{"compound": "monoclinic InGa3Al2Te6", "space_group": "Cm", "method": "rev-vdW-DF2", "ΔE_mix vs. C2/m Ga2AlTe3 and C2/m In2AlTe3 [meV per atom]": 0.229}
{"compound": "tetragonal K4Ca4As3P", "space_group": "I4mm", "method": "PBEsol", "ΔE_mix vs. P4/nmm KCaAs and P4/nmm KCaP [meV per atom]": 0.716}
{"compound": "cubic MoCo2Al", "space_group": "Fm-3m", "method": "PBEsol", "density of electronic states g(E) within roughly 0.2 eV on either side of the Fermi level [states/eV per atom]": 1.182, "average vF [10⁵ m/s]": 2.050, "degree of spin polarisation around EF [%]": 1.29, "Hill-averaged shear modulus GH [GPa]": 76.75, "polycrystalline Young's modulus (Hill) [GPa]": 206.0, "C11 [GPa]": 262.5}
{"compound": "PbCO2Cl", "space_group": "C2/m", "system": "P substituting for C, 1 in 8", "method": "GW (G0W0@r2SCAN)", "remark": "doubtful: the cell's symmetry or starting geometry may have kept it from a lower structure", "computed widest band gap in the vicinity of the Fermi level [eV]": 2.340, "computed HOMO-LUMO gap [eV]": 2.282}
{"compound": "triclinic GaAl2PSb2", "space_group": "P1", "system": "neutral Al vacancy (V_Al) (site 4 of 4), 24 atoms per supercell", "method": "r2SCAN", "average nearest-neighbor outward relaxation at the defect site [Å]": -0.120, "largest atomic shift in the host crystal [Å]": 0.250}
{"compound": "hexagonal Nb3MoCo3", "space_group": "P6mm", "method": "HSE06", "density of electronic states g(E) within roughly 0.4 eV on either side of the Fermi level [states/eV per atom]": 0.628}
{"compound": "Mo2GaC MAX phase", "method": "r2SCAN", "density of electronic states g(E) within roughly 0.4 eV on either side of the Fermi level [states/eV per atom]": 0.554}
{"compound": "trigonal MgScSe2", "space_group": "P-3m1", "system": "N on the Se site (N_Se) (next to 3 Mg and 3 Sc), on 1 of 18 sublattice sites", "method": "LDA", "density of electronic states g(E) within roughly 0.4 eV on either side of the Fermi level [states/eV per atom]": 0.340}
{"compound": "Ga8P3As4Sb", "space_group": "Pm", "system": "Sn substituting for As (site 2 of 4), 1 in 8", "method": "r2SCAN", "ΔE_sub [eV]": 1.80}
{"compound": "cubic Fe3Ge(311) slab", "space_group": "Pm-3m", "system": "6.5 Å thick", "method": "HSE06", "computed energy band gap [eV]": 0.00}
{"compound": "hexagonal LaPdSn(10-10) slab", "space_group": "P-62m", "system": "13.1 Å thick", "method": "r2SCAN+SOC", "electron work function [eV]": 2.70}
{"compound": "Ba8Pt3Pd2", "space_group": "C2/m", "system": "neutral Pd-on-Pt antisite (site 2 of 2), 26-atom cell", "method": "PBEsol", "density of electronic states g(E) within roughly 0.4 eV on either side of the Fermi level [states/eV per atom]": 0.528}
{"compound": "tetragonal SnCdHg2Se4", "space_group": "I-42m", "method": "r2SCAN", "average volume per atom [Å³ per atom]": 31.5}
{"compound": "CuGa2AsSe2", "space_group": "Cmc21", "system": "(010) surface, 10.3 Å film", "method": "SOGGA", "electron affinity [eV]": 4.04}
{"compound": "monoclinic Ba4PbAt4(110) slab", "space_group": "C2/m", "system": "9.6 Å thick", "method": "WC", "electron affinity [eV]": 2.60}
{"compound": "tetragonal KTlSe2", "space_group": "I4/mcm", "method": "HSE03", "computed energy band gap [eV]": 1.78}
{"compound": "post-perovskite MgGeO3", "space_group": "Cmcm", "system": "Cu substituting for Ge, 1 in 6", "method": "DD-RSH-CAM", "remark": "doubtful", "computed widest band gap in the vicinity of the Fermi level [eV]": 2.740, "computed HOMO-LUMO gap [eV]": 0.000, "experiment": "undoped MgGeO3 (Pbca): optical gap 5.68 eV (polycrystal, 295 K, diffuse reflectance)"}
{"compound": "L21 FeCo2Ge", "system": "Mg on the Fe site (Mg_Fe), on 1 of 8 sublattice sites", "method": "r2SCAN", "density of electronic states g(E) within roughly 0.4 eV on either side of the Fermi level [states/eV per atom]": 0.191, "degree of spin polarisation around EF [%]": 68.37, "net μ_spin per cell [μ_B]": 42, "maximum spin magnetic moment on a single atom [μ_B]": 3.091}
{"compound": "triclinic Cu3Ta2O8", "space_group": "P-1", "method": "HSE06", "remark": "not the ground state", "K0 [GPa]": 121}
{"compound": "monoclinic Na2H2Cl3F", "space_group": "Pm", "method": "PBEsol", "ΔE_mix vs. Pnnm NaHF2 and Pnnm NaHCl2 [meV per atom]": 20.93}
{"compound": "tetragonal LaRu2GeP", "space_group": "I4mm", "method": "PBEsol+DMFT", "max. long-lived d moment (PM state) [μ_B]": 0.062, "highest instantaneous on-site magnetic moment of the d electrons [μ_B]": 1.455, "quasiparticle mass enhancement factor m*/mb": 1.073}
{"compound": "orthorhombic Mg2Cd4SeTe5", "space_group": "Pmm2", "system": "neutral Te vacancy (V_Te) (site 2 of 5), 24-atom simulation cell, with respect to the elemental phases", "method": "PBEsol", "defect formation energy [eV]": 2.73}
{"compound": "hexagonal BaSn3(0001) slab", "space_group": "P63/mmc", "system": "8.1 Å thick", "method": "PET-OMAD-S (machine-learned potential)", "γ_surf [J m⁻²]": 0.40}
{"compound": "ScCuIn", "space_group": "P-62m", "method": "LDA", "density of electronic states g(E) within roughly 0.2 eV on either side of the Fermi level [states/eV per atom]": 0.441}
{"compound": "trigonal InBi4Se7", "space_group": "P-3m1", "system": "neutral In self-interstitial (In_i), 36 atoms per supercell", "method": "HSE06+D3(BJ)", "density of electronic states g(E) within roughly 0.4 eV on either side of the Fermi level [states/eV per atom]": 0.233}
{"compound": "Ta3Al", "system": "slab cut parallel to the (010) plane, ~10 Å thick, indexed on the ordered crystal's axes, outermost Al replaced by Ga", "method": "HSE12", "computed energy band gap [eV]": 0.00}
{"compound": "tetragonal Ca4LaSe5(110) slab", "space_group": "I4/mmm", "system": "8.9 Å thick", "method": "HSE06", "density of electronic states g(E) within roughly 0.2 eV on either side of the Fermi level [states/eV per atom]": 0.144}
{"compound": "monoclinic Sr2ZnNBi(010) slab", "space_group": "P21/m", "system": "8.4 Å thick", "method": "HSE06", "nearest-neighbor distance averaged over all atoms [Å]": 2.253, "extent of the slab's atomic coordinates along the surface normal [Å]": 6.719, "minimum nearest-neighbour distance [Å]": 1.819}
{"compound": "SrNiSi", "space_group": "P213", "system": "(110) surface, 8.8 Å film", "method": "HSEsol", "density of electronic states g(E) within roughly 0.2 eV on either side of the Fermi level [states/eV per atom]": 0.326}
{"compound": "monoclinic Cs2TeO2F4(010) slab", "space_group": "C2/m", "system": "9.4 Å thick", "method": "HSE06", "computed minimum direct energy gap [eV]": 5.054}
{"compound": "cotunnite HfO2", "space_group": "Pnma", "system": "(010) surface, 8.2 Å film", "method": "r2SCAN", "electron affinity [eV]": 3.02, "experiment": "HfO2 (phase not stated): electron affinity 2.5 eV"}
{"compound": "monoclinic In3GaAl2N6(100) slab", "space_group": "C2", "system": "14.9 Å thick", "method": "r2SCAN", "γ_surf [J m⁻²]": 1.90}